PbB$_2$GeO$_6$ [R$\bar{3}$, no. 148] (ε$_{biax}$ = -3% in the (0001) plane) was studied in r²SCAN, where its calculated minimum direct energy gap equals 4.813 eV.

NaInTe$_2$ [I4/mcm, no. 140] was studied in HSE, where its calculated minimum direct energy gap equals 1.542 eV.

Li$_3$SbO$_4$ [I4/mmm, no. 139] (ε$_{biax}$ = +2.4% in the (001) plane) was studied in DFT-LDA, where its calculated minimum direct energy gap equals 2.048 eV.

Within PW91, a two-dimensional (2D) nanosheet of ordered WSe$_{0.5}$Te$_{1.5}$ is found to have a calculated minimum direct energy gap of 1.250 eV.

ordered Ge$_{0.75}$Si$_{0.25}$ [C2/m, no. 12] (ε$_{biax}$ = +0.8% in the (100) plane) was studied in GFN1-xTB (tight binding) (remark: doubtful: the gap is so narrow that the bands may be crossed or inverted), where its calculated minimum direct energy gap equals 0.225 eV.

demicheleite-(Br) (BiSBr) [Pnma, no. 62] was studied in DFT-LDA, where its calculated minimum direct energy gap equals 1.828 eV. In the lab, BiSBr (Pnma) shows a smallest direct gap of 2.03 eV (film, photothermal deflection spectroscopy).

ordered In$_{0.25}$Al$_{0.75}$BN$_2$ [Pmm2, no. 25] (lattice parameters set to GaAl$_3$B$_4$N$_8$ values) was studied in DFT-LDA, where its calculated minimum direct energy gap equals 1.007 eV.

Within PBE0, SrAl$_2$TiO$_6$ [R32, no. 155] is found to have a calculated minimum direct energy gap of 3.992 eV.

ordered Sn$_{0.5}$Si$_{0.5}$S$_2$ [C2, no. 5] was studied in HSE, where its calculated minimum direct energy gap equals 2.748 eV.

CdSnSi$_2$O$_7$ [C2, no. 5] was studied in PBE0@PBE, where its calculated minimum direct energy gap equals 5.315 eV.

PbCaTi$_2$O$_6$ [R3m, no. 160] (ε$_{biax}$ = -3% in the (0001) plane) was studied in revPBE, where its calculated minimum direct energy gap equals 2.563 eV.

Within HSE, CaAgAs [P6$_3$/mmc, no. 194] is found to have a calculated minimum direct energy gap of 0.438 eV.

Within GGA-PBEsol, Sc3In2N5 [C2/m] is found to have a calculated minimum direct energy gap of 1.449 eV.

GeZrO$_4$ [R$\bar{3}$m, no. 166] was studied in rSCAN, where its calculated minimum direct energy gap equals 2.548 eV.

Within HSEsol, WZ InAs is found to have a calculated minimum direct energy gap of 0.373 eV. When InAs (wurtzite, P63mc) is measured, the band gap is 0.44 eV (nanostructure, 300 K, polarized photocurrent spectroscopy).

Within rev-vdW-DF2, Hf3S4Se2 [P-3m1] (+2.25% shear strain between [0001] and [1-100]) (remark: doubtful: the gap is so narrow that the bands may be crossed or inverted) is found to have a calculated minimum direct energy gap of 0.939 eV.

GaB$_2$PAs$_2$ [P3m1, no. 156] was studied in HSE, where its calculated minimum direct energy gap equals 2.140 eV.

Within GW (G0W0@PBE), LuCuNBr [P3m1, no. 156] (remark: doubtful) is found to have a calculated minimum direct energy gap of 2.377 eV.

rock-salt PbTe [Fm-3m] (-1% biaxial strain in the (001) plane) was studied in DFT-LDA, where its calculated minimum direct energy gap equals 0.509 eV. Measurements on unstrained PbTe (rocksalt, Fm-3m) find a smallest direct gap of 0.32 eV (300 K).

Within HSE, ScCu$_2$InO$_4$ [P$\bar{3}$m1, no. 164] is found to have a calculated minimum direct energy gap of 2.880 eV.

Within HSE06@PBE, Sn$_6$S$_5$Se [P$\bar{3}$m1, no. 164] is found to have a calculated minimum direct energy gap of 0.197 eV.

Within revPBE+SOC, zinc-blende Si$_{0.5}$Ge$_{0.5}$ [F$\bar{4}$3m, no. 216] is found to have a calculated minimum direct energy gap of 1.158 eV.

Within PBEsol0, wurtzite AlN [P63mc] is found to have a calculated minimum direct energy gap of 6.065 eV. In the lab, AlN (P63mc) shows a band gap of 6.2 eV (adamantine, 300 K).

Within HSE06@PBE, ordered LiTa$_{0.5}$Nb$_{0.5}$O$_3$ [C2, no. 5] (uniaxial strain ∥ [001]: +1%) is found to have a calculated minimum direct energy gap of 5.889 eV.

Within HSE06@PBE, ordered Cd$_{0.25}$Zn$_{0.75}$Te [Cm, no. 8] (ε$_{biax}$ = -2.25% in the (001) plane) is found to have a calculated minimum direct energy gap of 1.897 eV.

Al8As7Sb [Pm] (+2.4% uniaxial strain along [010], other dimensions held) was studied in DFT-LDA, where its calculated minimum direct energy gap equals 1.121 eV.

Within PBE0, TlScF$_4$ [P4/mmm, no. 123] (ε = +3% along [001], all other strain components zero) is found to have a calculated minimum direct energy gap of 6.672 eV.

Within GGA-PBEsol, ordered Ga$_{0.25}$Al$_{0.75}$P$_{0.5}$As$_{0.5}$ [R3m, no. 160] is found to have a calculated minimum direct energy gap of 1.582 eV.

Within PBE+rVV10L, TiSnS$_4$ [P3m1, no. 156] (external pressure of 1 GPa) is found to have a calculated minimum direct energy gap of 0.502 eV.

Within GFN1-xTB (tight binding), wurtzite BP (uniaxial strain ∥ [11$\bar{2}$0]: -3%) is found to have a calculated minimum direct energy gap of 2.344 eV. Experiment gives BP (F-43m) a smallest direct gap of 4.25 eV (film, photo- and electroreflectance).

Within r²SCAN, Ca$_4$ZnO$_5$ [I4/mmm, no. 139] (uniaxial strain ∥ [001]: +1.6%) is found to have a calculated minimum direct energy gap of 3.245 eV.

Within rVV10, GeScSbS$_4$ [R3m, no. 160] is found to have a calculated minimum direct energy gap of 0.390 eV.